Calculated properties

Formula & Symmetry & System & Method & Remark & Result & experiment \\
\hline
TiO2(B) & C2/m & (001) surface, 6.3 Å film & GGA-PBEsol & doubtful: it includes the strain energy of another functional's geometry & γ$_{surf}$ 0.58 J m⁻² & TiO2 (rutile, P42/mnm): mean surface energy = 2.2 J/m² (calorimetry) \\
Ga$_3$AlN$_4$(11-20) slab & No. 156 & 6.4 Å thick & GGA-PBE & - & γ$_{surf}$ 1.74 J m⁻² & - \\
ZrPtSi & No. 62 & - & GGA-PBE & - & unit cell dimension a 6.650 Å; cell parameter along the b axis 3.923 Å; unit cell dimension c 7.614 Å; mass density 10.51 g/cm^3; average nearest-neighbour interatomic distance 2.588 Å; shortest interatomic distance 2.496 Å & a = 6.597, b = 3.902, c = 7.539 Å (quoted from experiment, on the paper's own axes) \\
CsMn$_2$P$_2$(101) slab & No. 139 & 7.4 Å thick & MACE-MPA-0 (machine-learned potential) & - & γ$_{surf}$ 0.81 J m⁻² & - \\
3R-molybdenum diselenide & - & 2D slab, 4-layer & PBE+D3(BJ) & - & hole effective mass m$_h$* harmonically averaged over directions 0.878 mₑ & - \\
PdNiSi$_2$(001) slab & No. 11 & 5.8 Å thick & GGA-PBEsol & - & average nearest-neighbour interatomic distance 2.300 Å; film thickness t from the outermost nuclear positions 4.640 Å; shortest interatomic distance 2.260 Å & - \\
LaSiGeNbO$_8$ & No. 119 & - & r2SCAN+rVV10 & doubtful & conduction-band effective mass 6.12 mₑ & - \\
Cd$_2$SSe & No. 6 & neutral point defect V$_\text{S}$ (site 4 of 4), 32-atom supercell, referenced to the pure elements & PET-OMat-S (machine-learned potential) & - & formation enthalpy 2.51 eV & - \\
L12 AgPt$_3$ & No. 221 & - & RPBE & - & computed band-gap energy 0.00 eV & - \\
BiSbSeTe$_2$ & No. 160 & 2D slab, 2-layer & rSCAN & doubtful & valence band maximum below the vacuum level 5.08 eV & - \\
GeSi3 & Pmm2 & neutral Si interstitial, under +1% of biaxial strain in the (100) plane ({110} on the underlying cubic axes), 32-atom cell, Si-rich & RPBE & doubtful: it includes the strain energy of another functional's geometry & formation enthalpy 4.10 eV & - \\
Ga$_4$AlN$_5$(100) slab & No. 82 & 10.6 Å thick & HSE06@PBE & - & electron affinity (EA) 5.73 eV & - \\
RuAl$_2$B$_6$ & No. 166 & neutral point defect V$_\text{B}$, 36-atom supercell, referenced to the pure elements & MACE-MPA-0 (machine-learned potential) & - & formation enthalpy -0.50 eV & - \\
SnCSi$_{10}$ & No. 21 & - & GFN1-xTB (tight binding) & - & K$_0$ 98 GPa & - \\
HfZrTiSe6 & - & Ta substituting for Ti in a sheet, 1 in 4 & GGA-PBEsol & - & unit cell dimension a 6.304 Å; height difference Δz between the highest and lowest atoms 3.172 Å; ⟨d⟩ from the doped site to its 6 NNs 2.585 Å; relative change in area per atom -0.096 % & - \\
Mg3ZnO4 & R-3m & (11-20) surface, 4.5 Å film & HSE06+D3(BJ)-ATM & - & computed band-gap energy 2.02 eV & - \\
β-Ge3N4 & P63/m & neutral N vacancy (site 2 of 2), 28-atom cell & GGA-PBE & doubtful: the moment doesn't fit the electron count, so bands are partly filled on this k-mesh & total magnetization of the cell 0.519 Bohr magnetons; largest single-site spin moment (m$_{max}$) 0.065 Bohr magnetons & - \\
WMo2ReSe8 & Imm2 & P substituting for Se (site 3 of 4), 12.5% P & r2SCAN+D3(BJ) & doubtful: the average over energy may be far from the value at the Fermi level itself, and can even change the other way & near-Fermi-level density of states (DOS, window half-width ≈ 0.4 eV) 0.336 states/eV per atom & - \\
CsGeBr2I & Pm & neutral Br-on-I antisite, 30-atom cell, from the pure elements & PET-OMat-S+D3(BJ) (machine-learned potential) & - & formation enthalpy -0.41 eV & - \\
alpha-quartz silica(0001) slab & No. 152 & 11.0 Å thick & GGA-PBEsol & doubtful: it includes the strain energy of another functional's geometry & γ$_{surf}$ 2.29 J m⁻² & SiO2 (quartz, P3121): mean surface energy = 0.78 J/m² (powder) \\
InAlPAs(11-20) slab & No. 160 & 8.1 Å thick & HSE06@PBE & - & electron affinity (EA) 3.75 eV & - \\
wurtzite cadmium telluride(10-10) slab & No. 186 & 4.0 Å thick & GGA-PBE & - & γ$_{surf}$ 0.16 J m⁻² & - \\
GeSSe & - & point defect P$_\text{S}$ in a sheet, 1 of 12 replaced & GGA-PBEsol & - & unit cell dimension a 3.467 Å; height difference Δz between the highest and lowest atoms 3.015 Å; ⟨d⟩ from the doped site to its 3 NNs 2.399 Å; relative change in area per atom -0.893 % & - \\
SiGe & I-4m2 & P substituting for Si (next to 2 Ge and 2 Si), 1 in 15 & GGA-PBEsol & - & unit cell dimension a 3.919 Å; unit cell dimension c 16.56 Å; ⟨d⟩ from the doped site to its 4 NNs 2.376 Å; relative variation of the volume per atom -0.531 % & - \\
Na3In2CoO6 & C2/m & - & LDA & doubtful & hole effective mass m$_h$* harmonically averaged over directions 4.540 mₑ & - \\
Ag$_3$Sn(100) slab & No. 59 & 4.8 Å thick & GGA-PBEsol & - & near-Fermi-level density of states (DOS, window half-width ≈ 0.2 eV) 0.465 states/eV per atom & - \\
indium monotelluride & No. 12 & - & GGA-PBEsol & - & V/N 30.5 Å³ per atom & InTe (Fm-3m): volume = 29.22 Å³/atom (diffraction) \\
GaAl & No. 12 & neutral point defect V$_\text{Al}$, periodic cell with 36 atoms & GGA-PBEsol & - & near-Fermi-level density of states (DOS, window half-width ≈ 0.4 eV) 0.396 states/eV per atom & - \\
Bi$_8$O$_8$Te$_3$Se & No. 12 & - & SevenNet-l3i5 (machine-learned potential) & - & V/N 20.4 Å³ per atom & - \\
CeNi$_2$GaAs & No. 42 & - & GGA-PBE & - & V/N 17.1 Å³ per atom & - \\
MnReS$_4$ & No. 2 & - & PBE+D3(BJ) & - & unit cell dimension a 6.175 Å; cell parameter along the b axis 6.216 Å; unit cell dimension c 6.332 Å; mass density 6.074 g/cm^3; average nearest-neighbour interatomic distance 2.285 Å; mean layer spacing 5.870 Å & - \\
Ag & Fm-3m & (111) surface, 18.7 Å film & r²SCAN & - & work function 4.40 eV & work function = 4.56 eV ((111) face) \\